Relaxed structures from a DFT study of interstitial Mg in BN (P63/mmc)

They can include metastable forms and reference structures, such as a clean host or a free molecule. Learned potentials proposed many of the starting structures, and made any amorphous part.

A periodic cell (B48MgN48, net moment 2 μB), relaxed in r2SCAN+rVV10 with forces of up to 0.31 eV/Å left:
97
Lattice="3.7508 -6.4965 6.5286 -7.5016 0 6.5286 -5.001 -8.662 0" pbc="T T T"
B -4.995 -7.194 1.652
N -2.501 -5.778 1.732
B -1.253 -5.053 1.685
N -3.751 -3.603 1.708
N -1.248 -3.606 1.742
B -2.49 -7.221 1.797
N -5.001 -5.744 1.8
B -3.756 -5.046 1.754
B -2.505 -2.891 1.766
B 0 -2.887 1.786
N -2.516 -1.45 1.847
N -6.265 -7.959 1.862
N -3.733 -7.959 1.915
B -3.716 -9.393 2.009
N 0.002 -1.439 1.962
B -1.284 -0.728 1.993
N 1.234 -5.04 4.683
B -3.756 -12.266 4.826
N -2.499 -11.553 4.841
B -8.744 -7.937 4.817
N -0.008 -7.214 4.807
B -0.011 -5.771 4.802
B -6.259 -3.616 4.816
B -4.993 -1.44 4.785
N -5.002 -11.55 4.939
B -7.501 -10.105 4.938
B -2.498 -10.109 4.925
N -8.749 -9.38 4.856
N -1.25 -9.384 4.908
B -1.254 -7.94 4.902
N -7.5 -7.217 4.909
B -7.501 -5.774 4.871
B -5.002 -5.776 4.93
B -2.504 -5.773 4.944
N -6.25 -5.057 4.889
N -3.752 -5.05 4.948
N -1.253 -5.051 4.914
B -3.757 -3.606 4.922
B -1.253 -3.608 4.937
N -5.006 -2.882 4.86
N -2.503 -2.886 4.948
B -5 -10.107 4.98
N -6.251 -9.384 4.979
N -3.748 -9.387 4.975
B -6.25 -7.938 4.955
B -3.751 -7.941 4.969
N -5 -7.22 4.967
N -2.502 -7.217 4.954
Mg 3.746 -6.497 6.526
N -6.249 -12.272 8.106
B -7.499 -11.548 8.117
B -4.996 -11.549 8.132
N -7.5 -10.106 8.14
N -5 -10.105 8.106
B -6.249 -9.384 8.11
B -3.75 -9.379 8.124
N -6.251 -7.94 8.101
N -3.753 -7.936 8.086
N -1.252 -7.939 8.145
B -5.003 -7.216 8.085
B -2.502 -7.219 8.099
N -7.503 -5.772 8.146
N -5.004 -5.769 8.078
N -2.503 -5.773 8.075
B -1.252 -5.052 8.116
B -6.255 -5.048 8.128
B -3.752 -5.049 8.074
N -3.751 -3.605 8.114
N -3.748 -12.275 8.194
B -2.495 -11.541 8.237
N -2.503 -10.1 8.164
B -1.252 -9.382 8.182
N -8.745 -7.941 8.247
B -7.498 -7.217 8.152
B -0.008 -7.219 8.238
N -0.004 -5.776 8.198
N -6.254 -3.604 8.212
B -4.997 -2.89 8.228
B -3.759 -13.717 8.27
B -8.741 -9.384 8.252
N -9.986 -10.116 8.37
B -5.037 -5.764 11.044
B -7.47 -14.428 11.062
N -8.756 -13.716 11.091
N -5.021 -7.199 11.139
N -6.237 -13.707 11.207
N -2.487 -7.198 11.192
B -8.752 -12.269 11.268
B -6.249 -12.267 11.288
N -5.003 -11.554 11.345
N -7.504 -11.549 11.311
B -4.996 -10.111 11.299
N -6.251 -9.379 11.321
N -3.752 -9.411 11.252
B -6.264 -7.935 11.257
B -7.5 -10.102 11.369
B -3.757 -7.962 11.401

A periodic cell (B48MgN48, charge -1, net moment 1 μB), relaxed in r2SCAN+rVV10 with forces of up to 0.31 eV/Å left:
97
Lattice="3.7508 -6.4965 6.5286 -7.5016 0 6.5286 -5.001 -8.662 0" pbc="T T T"
B -1.255 -5.048 1.705
N -3.752 -3.613 1.707
B -1.239 -0.717 1.679
N -2.505 -5.778 1.789
B -3.755 -5.049 1.805
N -1.247 -3.607 1.763
B -2.505 -2.875 1.769
N -2.516 -1.453 1.812
B -2.511 -7.222 1.859
N -5.004 -5.761 1.938
B 0.009 -2.886 1.873
B -3.736 -9.412 2.111
N -6.259 -7.914 2.091
N -3.755 -7.943 2.1
B -5.023 -7.195 2.139
N 0.022 -1.465 2.096
N 1.236 -5.043 4.638
B -5.007 -1.449 4.666
B -3.756 -12.268 4.812
N -2.506 -11.545 4.812
N -8.765 -9.383 4.846
B -8.76 -7.929 4.836
N 0.008 -7.216 4.792
B -0.001 -5.772 4.792
B -6.253 -3.611 4.759
N -5 -2.893 4.769
B -7.513 -10.1 4.931
B -2.5 -10.107 4.935
N -1.246 -9.384 4.909
B -1.241 -7.94 4.917
B -7.505 -5.773 4.9
N -1.249 -5.053 4.922
N -6.253 -5.047 4.916
B -3.753 -3.609 4.901
B -1.252 -3.608 4.949
N -2.504 -2.886 4.944
N -5.002 -11.552 4.966
B -5.007 -10.106 4.995
N -6.258 -9.384 5.014
N -3.749 -9.384 5.028
B -6.257 -7.939 4.999
B -3.748 -7.939 5.039
N -7.504 -7.214 4.958
N -5 -7.215 5.046
N -2.492 -7.218 5
B -5.004 -5.771 4.984
B -2.498 -5.775 4.974
N -3.75 -5.052 4.971
N -3.752 -7.941 8.008
B -5.005 -7.217 8.015
N -5.004 -5.772 8.028
N -2.494 -5.772 8.041
N -6.25 -12.27 8.112
B -7.501 -11.548 8.107
N -7.504 -10.103 8.132
N -5.003 -10.104 8.082
N -2.5 -10.108 8.137
B -6.255 -9.381 8.079
B -3.749 -9.385 8.068
N -6.261 -7.937 8.052
N -1.249 -7.942 8.098
B -7.513 -7.217 8.135
B -2.496 -7.217 8.053
N -7.506 -5.773 8.145
B -3.746 -5.051 8.059
B -1.238 -5.056 8.124
B -6.253 -5.049 8.121
N -3.751 -3.605 8.092
B -4.999 -11.548 8.153
B -1.246 -9.383 8.154
B 0.008 -7.227 8.22
N 0.012 -5.774 8.21
N -6.247 -3.611 8.247
B -4.997 -2.888 8.245
N -3.752 -12.263 8.286
B -2.5 -11.545 8.292
B -8.752 -9.385 8.261
N -8.762 -7.941 8.259
B -3.745 -13.708 8.391
N -9.989 -10.112 8.417
B -3.732 -7.963 10.91
N -4.999 -7.215 10.941
B -5.019 -5.746 10.948
N -8.776 -13.693 10.969
N -2.496 -7.243 10.969
N -3.75 -9.396 11.109
N -6.234 -13.702 11.243
B -8.763 -12.271 11.189
B -4.999 -10.107 11.245
B -6.243 -7.934 11.188
B -6.248 -12.279 11.287
N -7.507 -11.549 11.293
N -4.999 -11.544 11.346
B -7.498 -10.108 11.348
N -6.248 -9.377 11.26
B -7.51 -14.437 11.359
Mg -3.751 -6.509 13.048

A periodic cell (B48MgN48, charge +1, net moment 1 μB), relaxed in r2SCAN+rVV10 with forces of up to 0.31 eV/Å left:
97
Lattice="3.7508 -6.4965 6.5286 -7.5016 0 6.5286 -5.001 -8.662 0" pbc="T T T"
B -3.768 -9.381 1.591
N -6.268 -7.929 1.582
N -3.764 -7.935 1.578
B -5.015 -7.213 1.582
B -2.517 -7.211 1.61
N -5.017 -5.77 1.64
N -2.514 -5.769 1.609
B -3.765 -5.047 1.627
B -1.269 -5.042 1.632
N -3.767 -3.604 1.643
N -1.264 -3.602 1.608
B -2.514 -2.881 1.608
B -0.014 -2.878 1.617
N -2.516 -1.438 1.591
N -0.017 -1.437 1.576
B -1.265 -0.714 1.582
N -6.28 -9.353 4.63
B -6.298 -7.922 4.617
B -3.717 -7.921 4.619
B -7.524 -10.09 4.746
N -3.736 -9.351 4.675
N -2.489 -7.197 4.735
B -3.76 -12.262 4.844
N -5.006 -11.564 4.757
B -2.49 -10.092 4.793
N -8.767 -9.365 4.825
B -8.772 -7.923 4.828
B -1.241 -7.925 4.84
N -7.522 -7.191 4.752
N -5.008 -7.224 4.822
B -2.499 -5.755 4.825
B -1.251 -3.6 4.81
N -2.505 -2.869 4.831
N -2.507 -11.53 4.879
B -5.013 -10.114 4.892
N -1.247 -9.367 4.869
N 0.002 -7.204 4.923
B -7.511 -5.754 4.894
B -5.003 -5.752 4.882
B -0.003 -5.759 4.902
N -6.253 -5.044 4.932
N -3.755 -5.04 4.878
N -1.255 -5.043 4.863
N 1.247 -5.043 4.916
B -3.752 -3.59 4.896
N -5.004 -2.873 4.949
B -5.01 -1.429 4.923
B -6.252 -3.595 4.977
Mg -4.977 -8.653 6.567
B -3.768 -13.707 8.158
N -3.766 -12.261 8.25
N -10.015 -10.101 8.158
B -8.774 -9.379 8.234
N -8.761 -7.935 8.196
N -1.266 -7.936 8.223
B -7.531 -7.204 8.249
B -0.01 -7.212 8.158
N -7.515 -5.769 8.218
N -0.017 -5.768 8.161
B -1.259 -5.047 8.222
N -6.265 -3.606 8.182
N -3.763 -3.602 8.241
B -5.017 -2.881 8.196
N -6.266 -12.265 8.286
B -2.511 -11.55 8.267
B -7.517 -11.548 8.298
B -1.256 -9.38 8.256
N -6.258 -7.944 8.336
B -2.494 -7.203 8.276
N -2.517 -5.769 8.252
B -6.27 -5.038 8.259
B -3.761 -5.037 8.289
B -5.015 -11.559 8.353
N -7.521 -10.101 8.363
N -2.509 -10.104 8.38
N -3.772 -7.941 8.353
N -5.014 -5.763 8.361
N -5.011 -10.103 8.536
B -6.285 -9.401 8.508
B -3.739 -9.402 8.531
B -5.02 -7.18 8.468
B -7.511 -14.419 11.486
N -8.758 -13.697 11.492
N -6.262 -13.697 11.456
B -8.76 -12.253 11.472
B -6.259 -12.255 11.492
N -7.507 -11.533 11.497
N -5.006 -11.534 11.508
B -7.503 -10.092 11.488
B -5.003 -10.092 11.54
N -6.253 -9.37 11.528
N -3.751 -9.37 11.531
B -6.253 -7.926 11.514
B -3.753 -7.925 11.529
N -5.003 -7.204 11.505
N -2.507 -7.202 11.49
B -5.006 -5.758 11.489

A periodic cell (B48MgN48, charge -2), relaxed in r2SCAN+rVV10 with forces of up to 0.31 eV/Å left:
97
Lattice="3.7508 -6.4965 6.5286 -7.5016 0 6.5286 -5.001 -8.662 0" pbc="T T T"
N -6.271 -7.935 1.474
B -5.021 -7.213 1.51
N -5.017 -5.768 1.506
N -2.525 -1.436 1.55
B -3.766 -9.381 1.611
N -3.768 -7.937 1.562
B -2.516 -7.219 1.621
N -2.522 -5.774 1.597
B -1.267 -5.053 1.58
B -3.771 -5.046 1.561
N -3.776 -3.6 1.578
N -1.269 -3.604 1.578
B -2.522 -2.879 1.564
B -0.014 -2.882 1.592
N -0.016 -1.441 1.56
B -1.268 -0.715 1.556
B -7.724 -5.654 4.243
N -6.282 -9.351 4.512
B -6.312 -7.915 4.515
N -7.559 -7.185 4.489
N -6.298 -5.016 4.525
N -5 -11.579 4.593
B -7.495 -10.077 4.646
N -5.03 -7.199 4.577
B -5.065 -5.755 4.617
B -1.243 -3.622 4.588
B -3.76 -12.283 4.689
N -3.759 -9.365 4.72
B -3.781 -7.942 4.685
B -2.523 -5.777 4.739
N -1.258 -5.067 4.704
N -3.772 -5.047 4.725
N -2.492 -2.883 4.695
B -2.534 -10.081 4.838
N -8.759 -9.376 4.786
B -8.744 -7.915 4.759
N -2.516 -7.214 4.776
B -0.005 -5.783 4.795
N 1.254 -5.072 4.776
B -6.261 -3.624 4.815
B -3.748 -3.606 4.765
N -2.517 -11.544 4.855
B -1.27 -7.935 4.897
N -0.01 -7.218 4.931
N -4.998 -2.885 4.864
B -4.993 -1.441 4.89
N -1.267 -9.376 4.962
B -5.06 -10.074 5.063
B -0.019 -10.094 5.094
N -8.782 -5.037 5.215
Mg -5.23 -11.174 6.95
N -3.77 -12.252 8.021
B -3.764 -13.697 8.062
B -2.516 -11.544 8.096
B -0.022 -7.204 8.128
N -6.258 -3.607 8.137
N -10.01 -10.105 8.214
N -2.527 -10.096 8.223
B -1.281 -9.377 8.158
N -1.274 -7.93 8.169
B -2.524 -7.211 8.233
N -7.517 -5.778 8.185
N -5.018 -5.772 8.232
N -0.02 -5.762 8.158
B -6.27 -5.052 8.173
B -5.005 -2.884 8.22
B -8.756 -9.39 8.345
N -8.766 -7.945 8.257
N -3.77 -7.933 8.327
B -7.513 -7.223 8.28
B -5.022 -7.218 8.328
N -2.515 -5.765 8.267
B -3.766 -5.048 8.275
N -3.749 -3.605 8.33
B -3.776 -9.381 8.448
N -6.264 -7.945 8.428
B -1.259 -5.04 8.363
N -6.226 -12.28 8.634
B -7.49 -11.56 8.555
N -7.509 -10.105 8.578
B -6.231 -9.393 8.628
N -4.974 -10.11 8.823
B -4.771 -11.688 9.153
B -4.999 -5.784 11.439
B -7.494 -14.428 11.495
N -8.757 -13.711 11.483
N -6.257 -13.702 11.495
B -8.771 -12.261 11.511
N -3.754 -9.385 11.549
B -3.744 -7.951 11.53
N -5.001 -7.225 11.523
N -2.498 -7.214 11.48
B -6.26 -7.938 11.561
B -6.255 -12.25 11.658
N -7.529 -11.54 11.651
B -5.016 -10.116 11.68
N -6.271 -9.369 11.691

A periodic cell (B48MgN48, net moment 2 μB), relaxed in r2SCAN+rVV10 with forces of up to 0.11 eV/Å left:
97
Lattice="3.7508 -6.4965 6.5286 -7.5016 0 6.5286 -5.001 -8.662 0" pbc="T T T"
Mg -5.001 -8.663 0.01
B -1.251 -5.057 1.633
N -6.247 -7.947 1.711
N -3.754 -7.948 1.715
B -2.492 -7.216 1.671
N -2.502 -5.779 1.66
B -3.754 -5.043 1.7
N -3.756 -3.608 1.68
N -1.251 -3.613 1.66
B -2.51 -2.894 1.7
B -0.001 -2.9 1.667
N 0.002 -1.443 1.718
B -3.713 -9.407 1.84
B -5.002 -7.178 1.818
N -5.002 -5.75 1.759
N -2.523 -1.458 1.765
B -1.286 -0.743 1.842
N 1.221 -5.033 4.79
B -3.765 -12.26 4.871
N -5.011 -11.54 4.916
N -2.504 -11.547 4.908
B -7.504 -10.103 4.921
B -5.004 -10.1 4.945
B -2.501 -10.104 4.943
N -8.755 -9.381 4.887
N -6.254 -9.382 4.94
N -1.25 -9.382 4.95
B -8.74 -7.934 4.854
B -6.248 -7.939 4.931
B -1.252 -7.94 4.938
N -7.494 -7.219 4.892
N -4.997 -7.221 4.939
N -2.5 -7.218 4.945
N -0.001 -7.214 4.902
B -7.497 -5.777 4.883
B -5 -5.777 4.924
B -2.506 -5.774 4.934
B -0.016 -5.767 4.868
N -6.247 -5.06 4.895
N -3.753 -5.051 4.93
N -1.261 -5.047 4.914
B -6.25 -3.624 4.854
B -3.753 -3.61 4.916
B -1.258 -3.604 4.919
N -5.004 -2.885 4.884
N -2.506 -2.883 4.928
B -4.992 -1.449 4.872
N -3.751 -9.383 4.956
B -3.749 -7.941 4.953
N -6.247 -12.277 8.144
N -4.999 -10.11 8.142
B -6.246 -9.387 8.138
B -3.753 -9.382 8.148
N -6.252 -7.943 8.127
N -3.754 -7.939 8.131
B -7.501 -7.222 8.136
B -5.003 -7.22 8.118
B -2.504 -7.221 8.141
N -7.502 -5.779 8.125
N -5.003 -5.778 8.116
N -2.5 -5.778 8.131
B -6.252 -5.056 8.131
B -3.75 -5.06 8.126
B -3.762 -13.711 8.203
N -3.748 -12.274 8.19
B -7.495 -11.556 8.153
B -5 -11.552 8.156
B -2.501 -11.536 8.221
N -7.491 -10.113 8.159
N -2.506 -10.1 8.178
B -8.737 -9.395 8.207
B -1.255 -9.384 8.191
N -8.751 -7.948 8.174
N -1.259 -7.943 8.181
B -0.013 -7.226 8.22
N 0.001 -5.779 8.186
B -1.25 -5.057 8.15
N -6.25 -3.612 8.167
N -3.742 -3.621 8.157
B -4.988 -2.901 8.203
N -9.974 -10.128 8.286
B -7.467 -14.417 11.235
B -5.04 -5.753 11.238
N -6.23 -13.702 11.31
N -3.75 -9.411 11.317
B -3.751 -7.983 11.259
N -8.756 -13.718 11.36
B -8.753 -12.261 11.41
B -6.242 -12.266 11.375
N -4.996 -11.552 11.395
N -7.502 -11.549 11.416
B -7.501 -10.104 11.443
B -4.999 -10.117 11.376
N -6.25 -9.381 11.416
B -6.26 -7.944 11.406
N -4.999 -7.212 11.363
N -2.507 -7.213 11.366

A periodic cell (B100MgN100, charge +1, net moment 1 μB), relaxed in r2SCAN+rVV10:
201
Lattice="12.5026 0 0 6.2513 10.8276 0 0 0 13.0573" pbc="T T T"
N 1.246 0.718 1.582
N 3.747 0.718 1.589
N 6.247 0.718 1.608
N 8.748 0.717 1.606
N 11.249 0.717 1.588
B 2.496 1.437 1.586
B 4.997 1.439 1.596
B 7.497 1.439 1.608
B 9.998 1.438 1.593
B 12.499 1.438 1.585
N 2.496 2.885 1.582
N 4.997 2.883 1.591
N 7.497 2.883 1.606
N 9.997 2.883 1.59
N 12.499 2.885 1.579
B 3.749 3.606 1.589
B 6.248 3.606 1.604
B 8.747 3.605 1.603
B 11.246 3.606 1.586
B 13.749 3.606 1.576
N 3.747 5.049 1.6
N 6.247 5.049 1.611
N 8.748 5.049 1.61
N 11.248 5.049 1.591
N 13.749 5.049 1.599
B 4.998 5.772 1.61
B 7.497 5.771 1.615
B 9.997 5.771 1.608
B 12.498 5.773 1.604
B 15 5.772 1.605
N 4.997 7.215 1.615
N 7.497 7.214 1.616
N 9.998 7.214 1.615
N 12.498 7.215 1.62
N 14.999 7.214 1.62
B 6.247 7.936 1.613
B 8.747 7.936 1.614
B 11.248 7.937 1.619
B 13.749 7.937 1.622
B 16.249 7.936 1.617
N 6.247 9.38 1.601
N 8.748 9.379 1.602
N 11.248 9.38 1.615
N 13.748 9.38 1.623
N 16.249 9.379 1.612
B 7.497 10.101 1.602
B 9.997 10.101 1.602
B 12.498 10.101 1.616
B 14.999 10.101 1.614
B 17.499 10.1 1.599
B 2.543 2.895 4.597
B 12.469 2.893 4.595
B 3.771 0.724 4.742
B 11.241 0.723 4.733
N 2.524 1.464 4.67
N 12.487 1.463 4.657
N 3.77 3.623 4.699
N 11.243 3.623 4.699
N 7.506 10.077 4.728
N 5.013 1.45 4.786
N 9.999 1.449 4.783
B 5.019 2.892 4.771
B 9.994 2.892 4.771
N 13.757 3.593 4.808
B 3.762 5.063 4.809
B 11.25 5.064 4.809
B 13.758 5.064 4.848
N 6.254 7.936 4.85
B 6.261 9.377 4.784
B 8.753 9.377 4.79
N 10.005 10.112 4.822
N 17.509 10.111 4.814
B 1.254 0.692 4.863
B 6.26 0.723 4.855
B 8.752 0.724 4.853
N 7.506 1.447 4.873
B 7.506 2.889 4.862
N 6.259 3.613 4.851
N 8.753 3.614 4.851
B 6.257 5.057 4.864
B 8.755 5.057 4.866
N 5.005 5.779 4.87
N 7.506 5.775 4.883
N 10.007 5.779 4.868
N 12.509 5.773 4.864
N 15.006 5.774 4.864
B 5.006 7.223 4.874
B 7.506 7.219 4.862
B 10.007 7.223 4.879
B 12.507 7.224 4.897
B 15.008 7.225 4.895
N 8.758 7.936 4.854
N 11.259 7.943 4.897
N 13.757 7.942 4.917
N 16.257 7.944 4.893
B 11.255 9.389 4.875
B 13.758 9.388 4.904
B 16.26 9.39 4.869
N 12.507 10.108 4.892
N 15.007 10.109 4.889
Mg 1.259 2.156 6.54
N 6.247 5.047 8.145
N 8.749 5.047 8.141
B 7.498 5.77 8.141
N 6.248 0.717 8.185
N 8.748 0.717 8.183
B 7.498 1.44 8.164
N 4.995 2.881 8.216
N 7.498 2.883 8.152
N 10.001 2.882 8.212
B 6.251 3.606 8.163
B 8.745 3.607 8.16
B 11.233 3.612 8.248
N 3.745 5.045 8.212
N 11.25 5.046 8.209
B 5.002 5.772 8.168
B 9.993 5.772 8.163
B 12.492 5.779 8.248
B 15.006 5.78 8.249
N 4.998 7.213 8.168
N 7.497 7.213 8.164
N 9.996 7.214 8.166
N 12.497 7.214 8.188
N 15.001 7.214 8.187
B 6.249 7.933 8.192
B 8.746 7.934 8.197
B 11.245 7.935 8.177
B 13.749 7.936 8.183
B 16.253 7.936 8.178
N 11.248 9.378 8.201
N 13.749 9.378 8.167
N 16.251 9.379 8.196
B 12.499 10.099 8.183
B 14.999 10.1 8.182
B 5.006 1.437 8.256
B 9.99 1.438 8.252
N 2.488 2.875 8.324
N 12.508 2.874 8.322
B 3.763 3.612 8.252
N 13.749 5.056 8.333
N 6.248 9.38 8.273
N 8.748 9.38 8.278
B 10.002 10.091 8.286
B 17.497 10.092 8.281
N 3.754 0.713 8.373
N 11.241 0.714 8.366
B 13.748 3.639 8.441
B 7.497 10.084 8.354
N 1.248 0.717 8.51
B 2.522 1.415 8.506
B 12.475 1.414 8.499
N 7.507 1.448 11.439
B 7.508 2.892 11.439
N 6.257 3.614 11.436
N 8.758 3.614 11.438
B 6.259 5.058 11.438
B 8.758 5.058 11.438
N 5.008 5.779 11.439
N 7.508 5.779 11.433
N 10.009 5.779 11.44
B 5.008 7.223 11.447
B 7.509 7.223 11.449
B 10.008 7.223 11.448
B 12.508 7.225 11.448
B 15.01 7.225 11.448
N 11.258 7.945 11.445
N 13.759 7.944 11.44
N 16.26 7.944 11.444
B 13.76 9.388 11.443
N 12.51 10.11 11.445
N 15.009 10.111 11.443
B 1.256 0.724 11.501
B 3.76 0.724 11.482
B 6.258 0.726 11.451
B 8.757 0.726 11.451
B 11.255 0.725 11.483
N 2.507 1.449 11.485
N 5.007 1.448 11.462
N 10.007 1.449 11.466
N 12.508 1.448 11.486
B 2.509 2.893 11.484
B 5.009 2.892 11.458
B 10.006 2.892 11.459
B 12.508 2.893 11.486
N 3.757 3.614 11.457
N 11.259 3.613 11.461
N 13.76 3.615 11.463
B 3.759 5.06 11.455
B 11.258 5.059 11.455
B 13.759 5.062 11.464
N 12.508 5.78 11.453
N 15.01 5.78 11.452
N 6.258 7.945 11.452
N 8.758 7.945 11.455
B 6.256 9.387 11.478
B 8.759 9.388 11.485
B 11.261 9.388 11.457
B 16.258 9.388 11.455
N 7.507 10.11 11.489
N 10.01 10.11 11.473
N 17.509 10.11 11.471

A periodic cell (B48MgN48, net moment 2 μB), relaxed in r2SCAN+rVV10 with forces of up to 0.32 eV/Å left:
97
Lattice="3.7508 -6.4965 6.5286 -7.5016 0 6.5286 -5.001 -8.662 0" pbc="T T T"
N -2.45 -5.771 1.31
B -2.492 -2.843 1.347
N -6.234 -7.934 1.528
N -3.722 -7.927 1.521
B -4.987 -7.207 1.477
B -3.756 -5.061 1.55
N -1.237 -3.613 1.529
B -1.224 -0.705 1.519
B -3.724 -9.367 1.595
B 0.03 -2.876 1.59
N 0.024 -1.437 1.58
Mg -2.5 -4.425 3.258
B -8.738 -7.937 4.841
N -7.488 -7.216 4.843
B -7.49 -5.771 4.845
N -2.484 -11.553 4.881
B -7.49 -10.098 4.926
B -2.487 -10.112 4.901
N -8.74 -9.384 4.9
N -6.24 -9.385 4.917
N -3.739 -9.393 4.943
N -1.236 -9.394 4.877
B -6.235 -7.934 4.898
N 0.009 -7.214 4.888
N 1.269 -5.051 4.924
N -6.244 -5.047 4.947
B -4.994 -1.437 4.942
B -3.726 -12.27 4.955
N -4.972 -11.542 5.048
B -4.983 -10.103 4.966
B -3.731 -7.952 5.006
B -1.245 -7.953 4.953
N -4.987 -7.215 4.972
B -4.999 -5.771 5.048
B -2.495 -5.814 4.96
B 0.025 -5.774 4.97
B -6.25 -3.605 4.955
N -2.492 -2.898 4.988
N -2.487 -7.264 5.083
N -1.22 -5.032 5.072
N -5.004 -2.875 5.065
N -3.759 -5.039 5.21
B -3.778 -3.609 5.187
B -1.2 -3.605 5.162
B -8.701 -5.077 7.837
N -1.258 -12.283 7.926
N 0.034 -10.067 7.915
B -2.479 -11.551 8.033
B -1.225 -9.363 8.023
N -8.719 -7.936 8.05
N 1.275 -7.911 7.97
B -9.966 -7.215 7.977
N -7.455 -5.776 7.97
B -3.731 -13.705 8.095
N -3.733 -12.264 8.104
N -2.468 -10.098 8.092
B -8.723 -9.376 8.144
N -6.22 -7.935 8.145
N -1.226 -7.924 8.096
B -7.466 -7.221 8.055
B 0.019 -7.199 8.064
N 0.02 -5.763 8.127
B -6.218 -5.048 8.116
N -6.231 -12.26 8.198
B -7.479 -11.539 8.22
B -4.976 -11.543 8.164
N -9.977 -10.093 8.172
N -7.474 -10.097 8.177
N -4.972 -10.1 8.17
B -6.22 -9.378 8.169
B -3.718 -9.379 8.154
N -3.72 -7.935 8.186
B -4.968 -7.214 8.179
B -2.475 -7.204 8.163
N -4.975 -5.769 8.195
N -2.478 -5.762 8.209
B -3.727 -5.044 8.215
B -1.229 -5.042 8.181
N -6.23 -3.601 8.163
N -3.73 -3.597 8.227
B -4.978 -2.873 8.202
N -6.237 -13.715 11.344
B -6.238 -12.271 11.329
N -7.486 -11.552 11.333
N -4.987 -11.545 11.32
B -4.991 -10.101 11.327
N -6.241 -9.383 11.329
B -7.488 -14.436 11.361
N -8.735 -13.714 11.364
B -8.735 -12.271 11.375
B -7.492 -10.111 11.351
N -3.742 -9.379 11.388
B -6.244 -7.937 11.36
B -3.743 -7.935 11.381
N -4.992 -7.215 11.363
N -2.49 -7.217 11.399
B -4.982 -5.772 11.388

A periodic cell (B48MgN48, charge +1, net moment 1 μB), relaxed in r2SCAN+rVV10 with forces of up to 0.24 eV/Å left:
97
Lattice="3.7508 -6.4965 6.5286 -7.5016 0 6.5286 -5.001 -8.662 0" pbc="T T T"
B -2.5 -7.224 1.619
N -2.503 -5.779 1.62
B -1.255 -5.056 1.592
B -3.746 -9.388 1.713
N -3.75 -7.946 1.719
B -3.751 -5.063 1.708
N -1.255 -3.608 1.683
B 0 -2.893 1.687
B -4.99 -7.223 1.837
N -5.001 -5.784 1.767
N -3.749 -3.616 1.781
B -2.501 -2.904 1.827
N 0.003 -1.451 1.816
N -6.242 -7.942 2.034
N -2.507 -1.444 2.01
B -1.222 -0.73 2.001
N -0.01 -7.224 4.528
B -0.035 -5.757 4.487
N 1.234 -5.055 4.536
B -3.767 -12.27 4.733
B -1.277 -7.954 4.682
N -1.273 -5.056 4.672
N -5.015 -11.561 4.847
N -2.517 -11.559 4.804
B -2.517 -10.114 4.838
N -1.264 -9.39 4.756
N -2.512 -7.228 4.798
B -2.522 -5.783 4.798
B -1.268 -3.614 4.835
B -5.014 -10.116 4.947
N -3.763 -9.394 4.915
B -3.765 -7.951 4.914
N -3.763 -5.065 4.926
B -6.266 -3.62 4.944
B -7.516 -10.119 5.029
N -8.769 -9.393 5.039
N -6.265 -9.397 5.021
B -6.264 -7.951 5.026
B -8.77 -7.946 5.036
N -7.517 -7.227 5.035
N -5.012 -7.23 4.988
B -7.517 -5.782 4.988
B -5.016 -5.786 4.973
N -6.266 -5.062 4.977
B -3.766 -3.622 4.965
N -5.017 -2.898 4.984
N -2.513 -2.901 4.967
B -5.02 -1.456 4.996
Mg 0.964 -6.653 6.578
N -10.004 -10.112 8.146
N -7.5 -10.113 8.109
B -8.752 -9.391 8.108
B -6.249 -9.392 8.099
N -8.752 -7.946 8.089
N -6.25 -7.946 8.062
N -3.744 -7.947 8.148
B -7.503 -7.221 8.053
B -4.996 -7.225 8.078
N -7.504 -5.775 8.063
N -4.998 -5.781 8.072
B -6.249 -5.056 8.066
B -3.75 -5.057 8.144
N -6.256 -3.612 8.111
N -3.75 -3.616 8.131
B -5.002 -2.893 8.123
B -7.502 -11.556 8.16
N -4.999 -10.116 8.155
N -2.5 -10.113 8.245
B -3.749 -9.392 8.178
N -6.249 -12.281 8.259
B -5.001 -11.554 8.27
B -2.496 -11.555 8.307
B -1.252 -9.4 8.336
B -2.505 -7.223 8.287
N -2.499 -5.78 8.267
N -3.75 -12.272 8.391
B -1.261 -5.052 8.37
B -3.741 -13.698 8.545
N -1.261 -7.954 8.457
N -0.003 -5.787 8.567
B -0.032 -7.241 8.68
B -6.253 -7.977 11.01
N -5.013 -7.229 11.103
B -5 -5.771 11.118
N -6.263 -9.401 11.177
N -8.766 -13.723 11.292
B -8.768 -12.277 11.338
B -7.519 -10.119 11.276
B -5.012 -10.12 11.335
B -3.759 -7.954 11.307
B -7.519 -14.446 11.42
B -6.269 -12.279 11.449
N -7.518 -11.556 11.38
N -3.766 -9.392 11.373
N -2.521 -7.228 11.438
N -6.272 -13.723 11.509
N -5.018 -11.556 11.454
